First-principles data

| compound | space group | system | experiment | method | remark | result |
|---|---|---|---|---|---|---|
| Ag<sub>3</sub>Li (100) surface | I4/mmm | d<sub>slab</sub> = 3.9 Å | - | LDA | - | mean distance to the nearest neighbour 2.704 Å; distance between the film's outermost nuclei 2.343 Å; shortest distance between two atoms 2.682 Å |
| ordered Cd<sub>0.5</sub>Zn<sub>0.5</sub>S (11-20) surface | R3m | d<sub>slab</sub> = 5.9 Å | - | PET-OMat-S (machine-learned potential) | - | surface energy 0.36 J/m² |
| TiIrO4 | Cmmm | (010) surface, 6.5 Å film | - | RPBE | - | work function 5.94 eV |
| α-quartz GeO2 | P3221 | (0001) surface, 7.6 Å film | - | PBE+D3(BJ) | - | electron affinity 5.74 eV |
| ordered Sn<sub>0.5</sub>Si<sub>0.5</sub>O<sub>2</sub> | P2<sub>1</sub>2<sub>1</sub>2 | - | - | PBE0@PBE | - | computed band gap 5.17 eV |
| potassium iodide (110) surface | Pm-3m | d<sub>slab</sub> = 15.4 Å | KI (Fm-3m): electron affinity 1.1 eV | PBEsol+D3 | - | electron affinity 2.18 eV |
| Ca<sub>3</sub>OSi | Imma | neutral O self-interstitial, 30 atoms per supercell, pure elements as reference | - | PBEsol | - | formation energy -4.01 eV |
| GaHg<sub>2</sub>Pb<sub>2</sub>Pt (11-20) surface | R-3m | d<sub>slab</sub> = 4.7 Å | - | PBE | - | work function 3.81 eV |
| skutterudite cobalt triphosphide | - | - | - | SCAN | doubtful | density of states within about 0.4 eV of the Fermi level 0.033 states/eV per atom |
| alpha-cristobalite SiO2 | P41212 | (001) surface, 8.8 Å film | SiO2 (phase not stated): electron affinity 0.9 eV | MS2 | - | electron affinity 4.26 eV |
| Cu2ZnSiSe4 | I-4 | Ga substituting for Zn, 1 in 4 | - | PBEsol+D3 | doubtful: it includes the strain energy of another functional's geometry | substitution energy 0.98 eV |
| ε-iron monosilicide (001) surface | P2<sub>1</sub>3 | d<sub>slab</sub> = 20.0 Å | - | AM05 | doubtful | work function 4.44 eV |
| orthorhombic SrSnO3 | Pnma | (001) surface, 8.7 Å film | bulk SrSnO3 (Pnma): optical gap 4.1 eV (roughly, an indirect gap, at an unstated temperature) | PBE | - | computed band gap 1.21 eV |
| C<sub>2</sub>Hf<sub>3</sub>N<sub>3</sub>Zr<sub>2</sub> | Cm | neutral Hf vacancy (site 1 of 3), 30 atoms per supercell, pure elements as reference | - | PBE | - | formation energy 5.02 eV |
| Al<sub>2</sub>Ga<sub>2</sub>InN<sub>5</sub> | Cm | C replacing N (site 5 of 5), dopant: C, 10% | - | PBE+D3(BJ) | - | net spin moment of the cell 0.919 μB; largest spin moment on one atom 0.424 μB |
| chalcopyrite copper aluminum diselenide (110) surface | I-42d | d<sub>slab</sub> = 8.0 Å | bulk CuAlSe2 (I-42d): band gap 2.6 eV | r²SCAN0 | - | computed band gap 3.34 eV |
| ordered Mg<sub>0.5</sub>Cd<sub>0.5</sub>S (11-20) surface | R-3m | d<sub>slab</sub> = 15.2 Å | - | HSE06@PBE | - | computed band gap 1.84 eV |
| CGe<sub>2</sub>Si<sub>2</sub>Sn (010) surface | Imm2 | d<sub>slab</sub> = 5.8 Å | - | PET-OMAD-S (machine-learned potential) | - | surface energy 1.08 J/m² |
| potassium tetrachloroaurate (100) surface | I4/mcm | d<sub>slab</sub> = 10.6 Å | - | LDA | - | electron affinity 5.70 eV |
| AsGaIn<sub>2</sub>P<sub>2</sub> (010) surface | Cc | d<sub>slab</sub> = 12.3 Å | - | LDA | - | electron affinity 4.14 eV |
| C<sub>3</sub>Hf<sub>2</sub>Ti (110) surface | I4/mmm | d<sub>slab</sub> = 4.5 Å | - | r2SCAN | - | density of states within about 0.2 eV of the Fermi level 0.122 states/eV per atom |
| FeCo7 | P-6m2 | - | - | MEAM (force field) | - | volume 11.2 Å³ per atom |
| iron(II) iodide | - | ultrathin sheet, at an in-plane biaxial strain of +0.5% | - | MS2 | not the ground state | work function 5.23 eV |
| montroydite (mercuric oxide) | Pnma | neutral Hg self-interstitial, cell size N<sub>atoms</sub> = 32 | - | r²SCAN+D3(BJ) | - | largest shift of a host atom 0.743 Å |